Calculated properties

According to r2SCANh, ZnBe₂O₃ (Cmc2₁) has a calculated Eg of 5.52 eV. At the DFT-r2SCAN level, KLiBe2As2 (P-3m1) shows an enthalpy of formation of -0.55 eV per atom. According to DFT-PBE, CsTlSrTe₃ (Cmcm) has a volume of 44.7 Å^3/atom. According to DFT-r2SCAN, thallium monosulfide (TlS) (Pa3̄) has an enthalpy of formation of -0.23 eV per atom. Experiment gives TlS (I4/mcm) a formation enthalpy of -52.72 kJ/mol (298 K). According to GW (G₀W₀@HSE06), SrOsF₈ (P4̄2m) (start: HSE06) has a calculated Eg of 4.25 eV. At the the RPA on formation and cohesion (on PBEsol's orbitals) level, Pt₂ZrAl (P6₃/mmc) (remark: from hcp Zr) shows a formation energy from exact exchange plus RPA correlation (EXX+RPA) of -1.17 eV per atom. At the r2SCAN+U+rVV10 level, Fe₃(H₂PO₄)(PO₄)(OH)₅·H₂O (Cm) shows an angle away from parallel or antiparallel alignment for the spiral's nearest rotating spins of 72 degrees. According to r2SCAN+rVV10, Li₃TeS₃Cl (R3m) has a shear modulus μ of 7 GPa and an E-modulus of 20 GPa. At the r2SCAN+U level, LTO Nd₂NiO₄ shows an enthalpy of formation of -2.97 eV per atom. According to DFT-r2SCAN, KAl2PS6 (I422) has an enthalpy of formation of -1.04 eV per atom. At the DFT-r2SCAN level, NaAlH4 (I41/a) shows a shear modulus μ of 14.8 GPa and an E-modulus of 36 GPa. According to DFT-r2SCAN, Li₁₁Sr₂N₅ (Cmmm) has a volume of 13.3 Å^3/atom. According to DFT-r2SCAN, ThNiBN (P4/nmm) has a highest magnetic moment on any atom of 0.35 Bohr magnetons, a μ_0M_s of 0.00 T, an abs((N_↑ − N_↓)/(N_↑ + N_↓)) at EF of 0.0 % and a ferromagnetic stabilization energy relative to the lowest competing magnetic order of -5 meV per magnetic atom. According to DFT-r2SCAN, TiV2Ge2 (P4/mbm) has a volume of 14.5 Å^3/atom. At the DFT-PBE level, CrSn₂ (C2/c) shows a magnetic moment of 0.00 Bohr magnetons per atom. According to r2SCAN+rVV10, Mn2PdO4 (P21/c) has a crystal density of 6.38 g/cm³, a formation energy ΔEcp relative to the most competing phases of 155 meV per atom and an energy of cohesion of 4.88 eV per atom. At the DFT-r2SCAN level, RbCuS (Cmcm) (no spin) shows a crystal density of 3.33 g/cm³ and an energy of cohesion of 3.41 eV per atom. At the DFT-r2SCAN level, CsBeSbF₆ (P2₁) shows a crystal density of 3.77 g/cm³ and an energy of cohesion of 4.35 eV per atom. According to RPBE, MoB₃P₅ (P3m1) (compare: mixture) has a volume calculated with the RPBE functional of 13.49 Å^3/atom and an energy of formation E_f at the RPBE level of -0.389 eV per atom. At the DFT-PBE level, Na₂Co₃S₆ (P3̄1m) shows an enthalpy of formation of -0.60 eV per atom. According to DFT-r2SCAN, MnFe2Ir3 (P-3m1) has a volume of 13.6 Å^3/atom. At the DFT-PBE level, Cs₂Ag₂ZrTe₄ (P4₂/mcm) shows a volume of 38.4 Å^3/atom. Experiment gives Cs2Ag2ZrTe4 (C222) a volume of 35.74 Å³/atom (diffraction). At the r2SCAN+rVV10 level, Cs₂KP (Pmmn) shows a magnetic moment of 0.00 Bohr magnetons per atom. At the DFT-r2SCAN level, Cs3Na2Br5 (Pmmm) shows a volume of 39.1 Å^3/atom.